nitrosonium hexafluorophosphate in No. 4 by the Bethe-Salpeter equation for an X-ray absorption spectrum (on r2SCAN's bands) => cross-section at the first peak of the O K edge by the Bethe-Salpeter equation 10.22 Mb
Ti$_4$FeSb$_2$ in No. 140 by r²SCAN => largest atomic moment 1.75 μB, magnetisation 0.00 T, size of the spin polarisation at Fermi level 0.00 %, lead of parallel spins over the best other order -31 meV per magnetic atom
chalcopyrite zinc silicon nitride, temperature: 300 by Boltzmann equation in r2SCAN => mean lattice thermal conductivity at 300 K by the Boltzmann equation in r2SCAN 54.14 W/(m K), lattice thermal conductivity in r2SCAN at 300 K in the worst direction 52.3 W/(m K), ratio of the best direction's lattice thermal conductivity to the worst's at 300 K by the Boltzmann equation in r2SCAN 1.10, mean width of the phonons, as a share of their frequency, at 300 K by the Boltzmann equation in r2SCAN 0.71 %, share of the lattice thermal conductivity that is tunnelling between modes at 300 K by the Boltzmann equation in r2SCAN 0.34 %
copper indium sulfide in No. 65 by HSE => computed band gap 1.07 eV; vs measured: CuInS2 (chalcopyrite, I-42d): band gap = 1.5 eV
PtSiS in No. 61 by r2SCAN+rVV10 => shear modulus 84 GPa, Young's modulus 213 GPa
silicon phosphide in No. 12 by HSE => computed least direct gap 0.87 eV, density 2.17 g/cm³, energy above competing phases 48 meV/atom; vs measured: SiP (Cmc21): band gap = 1.71 eV, density = 2.4 g/cm³ (powder)
Pb$_2$ZrO$_6$ in No. 65 by HSE => formation energy -1.67 eV/atom
(SOF3)(BF4) in R3m by HSE06+D3 => volume 13.2 Å³/atom
La$_5$Sb$_3$ in No. 193 by r²SCAN => density 6.63 g/cm³, energy above competing phases 15 meV/atom, cohesive energy 4.59 eV/atom, states at Fermi level 0.80 per eV per atom
full-Heusler Fe$_2$TiGe in No. 225, temperature: 300 by r2SCAN+rVV10 => lattice thermal conductivity along c at 300 K by the Boltzmann equation in r2SCAN 46.36 W/(m K), rise in the lattice thermal conductivity in r2SCAN with dispersion forces at 300 K with one isotope of each element 28.1 %
Pb$_3$Hf$_2$S$_7$(010) slab in No. 62 by r2SCAN+rVV10 => ionization energy 5.29 eV
CrHfSbO6 in P-31c by r2SCAN+U => computed least direct gap 3.17 eV, computed band gap with spin-orbit coupling 3.08 eV
KYTe4 in P4/nbm, start: r²SCAN, carriers: electrons by G₀W₀@r2SCAN, with spin-orbit coupling where it matters, averaged at 300 K, over all directions => mean electron mass by G0W0 0.60 mₑ
wurtzite indium(III) nitride, gap: own, wavelength: 193, period: 100, width: 30, height: 150 by r2SCAN, with independent particles => film's refractive index n at 193 nm 1.96, film's extinction coefficient k at 193 nm 0.99
Ca$_2$Ta$_2$O$_6$F in No. 227 by GGA-PBEsol => net magnetic moment 0.00 μB/atom
CuBe$_2$BSe$_4$ in No. 121 by HSE => computed least direct gap 3.03 eV, computed band gap with spin-orbit coupling 2.94 eV
2H-tungsten telluride in No. 194 by G₀W₀@r2SCAN, with spin-orbit coupling where it matters, at 300 K => density-of-states mass of the electrons by G0W0 1.93 mₑ
SiSF$_8$ in No. 160 by HSE06+D3 => volume 15.3 Å³/atom
BeMnO2 in I-42d, temperature: 300, grain: 20 by Boltzmann equation in r2SCAN+U (remark: without scattering by spins) => mean lattice thermal conductivity at 300 K by the Boltzmann equation in r2SCAN+U 22.83 W/(m K), lattice thermal conductivity in its worst direction at 300 K by the Boltzmann equation in r2SCAN+U 19.66 W/(m K), ratio of the best direction's lattice thermal conductivity to the worst's at 300 K by the Boltzmann equation in r2SCAN+U 1.24, mean lattice thermal conductivity in r2SCAN+U at 300 K in grains of 20 nm 6.5 W/(m K)
LaHTe(11-22) slab in No. 187 by r²SCAN => ionization energy 4.63 eV
ε-tantalum mononitride in No. 189, spin-orbit: if heavy by the Boltzmann equation for a metal (r2SCAN, scaled by Ziman's formula, with PBEsol's spin-orbit correction) => phonon-limited resistivity at 77 K by Ziman's formula in r2SCAN, with any correction for spin-orbit coupling 1.25 μΩ cm
Cs$_2$WOF$_6$ in No. 8 by HSE => formation energy -2.82 eV/atom
arsenic selenide(101) slab in No. 12 by r2SCAN+rVV10 => surface energy 0.25 J/m2
La$_4$Sn$_3$GeO$_{14}$ in No. 166 by r²SCAN => density 6.71 g/cm³, energy above competing phases 31 meV/atom, cohesive energy 5.92 eV/atom
beryllium diphosphide in No. 141 by r2SCAN+rVV10 => volume 15.6 Å³/atom
Ca$_3$Mg$_2$Cu$_2$As$_4$ in No. 164, carriers: electrons by PBEsol, with HSE06's band energies => electron mobility from full matrix elements, along the best axis 150 cm²/(V s), electron mobility in the basal plane, where the crystal is tetragonal, trigonal or hexagonal 150 cm²/(V s), electron mobility along c, where the crystal is tetragonal, trigonal or hexagonal 27 cm²/(V s), weighted electron mobility, the mobility times the density-of-states mass to the power 3/2 220 cm²/(V s), momentum relaxation time of electrons 27 fs, size of the Seebeck coefficient with 10¹⁸ electrons per cm³, by that model 500 μV/K
WRe in P4/nmm, (110) surface by GGA-PBEsol => surface energy 3.30 J/m2
RbSnGe2As3 in Pnma, temperature: 300 by derived from AMSET without the carriers' screening of phonons (r2SCAN's bands fitted to HSE06's, with spin-orbit coupling), and from the phonons' Boltzmann equation (r2SCAN) => peak figure of merit with holes at 300 K for the calculated lattice 0.09
Na$_2$NiHfO$_4$ in No. 15 by HSE => highest vibration at Γ, without the longitudinal shift, in HSE06 659 cm⁻¹, scattering efficiency of the strongest Raman line above 50 cm⁻¹ in HSE06 41.5 10⁻⁹ per cm and steradian, scattering efficiency of all the Raman lines above 50 cm⁻¹, longitudinal ones aside, in HSE06 107.1 10⁻⁹ per cm and steradian, share of the strongest Raman line in the spectrum's area, in HSE06 39 %, frequency of the strongest Raman line in HSE06 644 cm⁻¹
Co$_3$Cu in No. 221 by r²SCAN => net magnetic moment 1.43 μB/atom
barium orthotellurate in No. 9 by an optimally tuned hybrid (PBE-based, with a spin-orbit correction) => computed excess of the least direct gap over the band gap, by the optimally tuned hybrid 0.00 eV
monoclinic tantalum trisulfide in No. 11 by r2SCAN, from the optical spectrum => plasma energy of the free electrons 2.00 eV